Simulation summary

Ni₃V (Pmmn) was studied in SOGGA, where its cell volume per atom equals 10.7 Å3/atom. Measurements on Ni3V (I4/mmm) find a volume of 11.31 Å³/atom (diffraction).
In₃Rh₂Sc₃ (P-62m) was studied in r2SCAN meta-GGA, where its cell volume per atom equals 19.8 Å3/atom.